formula; space group; functional; result; experiment
molybdenum sulfide (Mo2S3); P2_1/m; r²SCAN0; magnetic moment per atom 0.2 μ_B/atom; -
rhombohedral BiFeO3; R3c; PBE0; theoretical direct band gap 4.32 eV; -
chromium fluoride (CrF2); P2_1/c; B3LYP; "unit-cell parameter a 3.616 Å; b-axis lattice constant 4.779 Å; c 5.569 Å; unit-cell angle β 121.10 °"; a = 3.505 Å (diffraction cell quoted from ICSD 31827, on the paper's own axes)
B1 SrS; -; vdW-DF3-opt2; ωTO(Γ) 189 cm⁻¹; zone-centre TO phonon 194 cm⁻¹ (NaCl type)